Calculated properties

* scheelite-type YAsO4 (I41/a): PET-OMAD-S (machine-learned potential) bulk modulus B0 150 GPa [experiment: bulk modulus = 149 GPa (powder, 295 K, synchrotron XRD in a diamond-anvil cell)]
* In2AlAs3 (P3m1): PBEsol bulk modulus B0 60 GPa
* ordered CdS0.25Se0.25Te0.5 (Pm): PBEsol bulk modulus B0 47 GPa
* SeMoO6 (P4/mmm): PET-MAD-S 1.6 (machine-learned potential) bulk modulus B0 166 GPa
* ordered Ba0.5Sr0.5ZrO3 (Fm-3m): MACE-MPA-0 (machine-learned potential) bulk modulus B0 153 GPa
* GaAl2As3 (P3m1): PET-MAD-S 1.6 (machine-learned potential) bulk modulus B0 67 GPa
* Co3Pd3In2Bi2 (Pmm2): PET-OMat-S (machine-learned potential) bulk modulus B0 97 GPa
* PdPtGeSi (Pm): MACE-MPA-0 (machine-learned potential) bulk modulus B0 144 GPa
* scrutinyite (lead dioxide): optB88-vdW (remark: doubtful: it relaxed to a cell whose proportions differ from the given one's by over 8%) bulk modulus B0 81 GPa [experiment: bulk modulus = 141 GPa (II)]
* ZrPI (P3m1): vdW-DF2 bulk modulus B0 26 GPa
* ordered CuAl0.5Ga0.5O2 (P-3m1): PBE bulk modulus B0 159 GPa
* MnFe2CoNi8 (Pmm2): PET-OMat-S (machine-learned potential) bulk modulus B0 170 GPa
* perovskite cesium cadmium fluoride: PBEsol bulk modulus B0 64 GPa [experiment: bulk modulus = 63.31 GPa (cubic perovskite, 298 K, adiabatic, from single-crystal elastic constants, ultrasonic pulse)]
* face-centered cubic iridium: r²SCAN bulk modulus B0 378 GPa [experiment: bulk modulus = 383 GPa (fcc, powder, 300 K, diamond-anvil cell x-ray diffraction)]
* dhcp aluminum (P63/mmc), initialized in the P63/mmc phase: PBE+D3(BJ)-ATM bulk modulus B0 85 GPa [experiment: Al (Fm-3m): bulk modulus = 76 GPa (polycrystal, average value)]
* Rh3Ge2Se2 (R-3m): r²SCAN bulk modulus B0 119 GPa
* ZrCr3N4 (R-3m): SevenNet-l3i5 (machine-learned potential) bulk modulus B0 264 GPa
* NbP (niobium phosphide) (I41md): WC bulk modulus B0 202 GPa [experiment: bulk modulus = 207 GPa (synchrotron XRD in a diamond anvil cell)]
* Nb2N3 (P-3m1): PBEsol bulk modulus B0 318 GPa [experiment: Nb2N3 (Pnma): bulk modulus = 300 GPa (compression in a diamond anvil cell)]
* Co3Fe (Pm-3m): PBEsol bulk modulus B0 221 GPa
* AgCu2Al (F-43m): PET-OMat-S (machine-learned potential) bulk modulus B0 116 GPa
* InGa2N3 (P63mc): PBE bulk modulus B0 148 GPa
* HfAlC2 (P4/mmm): PET-OMat-S (machine-learned potential) bulk modulus B0 199 GPa
* PbSiGe2 (P-4m2): PBEsol bulk modulus B0 56 GPa